First-principles data

formula, symmetry, system, method, remark, result, measured
AgAlMgTe3, "Cm, no. 8", -, r²SCAN, -, hole eff. mass (directional harmonic avg.) 0.658 m0, -
Al, "R-3m, no. 166", 5 GPa, r²SCAN, -, density 2.950 g/cm^3; average nearest-neighbour interatomic distance 2.768 Å; minimum distance from Al to any other atom 2.768 Å, "Al (cubic, Fm-3m) at ambient pressure: density = 2.7 g/cm³ (293 K)"
Au3La4Zn, "Pmm2, no. 25", -, PBEsol, -, "electronic density of states near the Fermi level (within about 0.2 eV) 0.902 states/eV per atom; GH 13.09 GPa; Hill Young's modulus EH 36.81 GPa; Voigt-Reuss-Hill Poisson ratio ν_VRH 0.406; speed of sound (longitudinal, polycrystalline) 2.947 km/s; transverse elastic wave velocity in the polycrystal 1.174 km/s", -
IrTi3, "Immm, no. 71", -, HSE06, -, "speed of sound (longitudinal, polycrystalline) 5.791 km/s; transverse elastic wave velocity in the polycrystal 3.211 km/s; Debye characteristic temperature from elastic data 427.3 K", "IrTi3 (Pm-3n): Debye temperature = 239 K (polycrystal, calorimetric, T³ term of the low-temperature heat capacity)"
Al4Co2CuNi, "R-3m, no. 166", -, MACE-MPA-0 (machine-learned potential), -, E_form -0.50 eV per atom, -
Ge3Nb2Zr2, "C2/m, no. 12", -, HISS, -, electronic density of states near the Fermi level (within about 0.2 eV) 0.322 states/eV per atom, -
Co2Nb5TaW4, "I4mm, no. 107", -, r²SCAN, "doubtful: a missing or small moment may come from starting with too little spin, or none", electronic density of states near the Fermi level (within about 0.4 eV) 0.854 states/eV per atom, -
Ag2CaLi2P2, "R-3m, no. 166", "(10-10) in-plane biaxial strain of -2.4%, no out-of-plane cell relaxation", HSE06, -, computed Eg 0.00 eV, -
HfFeSb, P63mc, -, SevenNet-0 (machine-learned potential), -, GH 34.16 GPa; Hill Young's modulus EH 94.22 GPa; elastic stiffness coefficient c11 191.3 GPa; elastic stiffness coefficient c12 140.1 GPa; elastic stiffness coefficient c13 93.33 GPa; elastic stiffness coefficient c33 157.3 GPa, -
Zn5CdSiO8, Immm, -, PBEsol, -, E_form -1.60 eV per atom, -
VFeCoGa, F-43m, +1.6% uniaxial strain along [001], WC, -, electronic density of states near the Fermi level (within about 0.2 eV) 0.798 states/eV per atom; Fermi velocity averaged over the Fermi surface 1.465 10⁵ m/s; spin polarization around the Fermi energy 81.40 %; largest atomic spin magnetic moment 0.547 μ_B, -
As2CrSe6, "R3, no. 146", biaxially strained by +2.4% in the (0001) plane, LDA, "doubtful: the run may have ended in a false, metastable or unconverged electronic or spin state", electronic density of states near the Fermi level (within about 0.2 eV) 1.149 states/eV per atom; largest atomic spin magnetic moment 0.000 μ_B, -
AuCu4Ni2, P-1, -, HSE06, -, minimum optical phonon frequency ω_min at the Γ point (imaginary modes negative) 110.3 1/cm, -
Cl3Np, "P6_3/m, no. 176", under uniaxial strain of +0.5% in the [0001] direction, MACE-MPA-0 (machine-learned potential), -, mean atomic volume 25.9 Å^3/atom, unstrained Cl3Np (P63/m): volume = 25.36 Å³/atom (diffraction)
BiNbO4, Cmcm, on the lattice of BiVO4, r²SCAN, -, average nearest-neighbour interatomic distance 1.915 Å; average of the 4 shortest interatomic distances from the Nb site 1.843 Å, -
Al4CuO8Zn, "F-43m, no. 216", 8 GPa, AM05, -, computed Eg 0.00 eV, -